First-principles data

Q: What does DFT (LDA) give for rhombohedral ordered In0.4Ga0.6P (R3m, no. 160)?
A: The volume is 22.0 Å^3/atom.

Task: estimate the DFT-PBEsol result for wurtzite InSb (P63mc, no. 186).
Answer: volume 34.6 Å^3/atom
Experimentally, InSb (F-43m) has a volume of 34.12 Å³/atom (diffraction).

Q: What does PET-OMat-S (machine-learned potential) give for orthorhombic TiTa2NbO8 (Pmmm, no. 47)?
A: The volume is 11.9 Å^3/atom.

Q: What does DFT-PBEsol give for VGeSi (Fdd2)?
A: The volume is 13.3 Å^3/atom.

Task: estimate the PET-OMat-S (machine-learned potential) result for rhombohedral Ba3Mn2O8 (R-3m, no. 166).
Answer: volume 16.3 Å^3/atom
When it is measured, the volume is 15.53 Å³/atom (295 K, diffraction).

Q: What does DFT-PBEsol give for FeCoPtNi (Pmmm) (+1.2% biaxial strain in the (010) plane)?
A: The volume is 12.0 Å^3/atom.

Q: What does DFT (LDA) give for rhombohedral PbSnSTe (R3m, no. 160) (-1% biaxial strain in the (0001) plane)?
A: The volume is 27.0 Å^3/atom.

Task: estimate the PET-OMAD-S (machine-learned potential) result for monoclinic K2P4S7 (C2/c, no. 15).
Answer: volume 24.0 Å^3/atom

Task: estimate the PET-OMat-S (machine-learned potential) result for zinc-blende ZnSe (F-43m).
Answer: volume 23.6 Å^3/atom
Measurements on it find a volume of 22.76 Å³/atom (diffraction).

Q: What does DFT-PBEsol give for Pb3Ti2SnO9 (P4mm) (+1% biaxial strain in the (100) plane)?
A: The volume is 13.0 Å^3/atom.

Q: What does PBE+D3(BJ) give for trigonal ordered GaSe0.5S0.5 (P-3m1, no. 164)?
A: The volume is 23.0 Å^3/atom.

Q: What does r2SCAN+rVV10 give for rhombohedral LiCu3O2 (R-3m, no. 166)?
A: The volume is 12.5 Å^3/atom.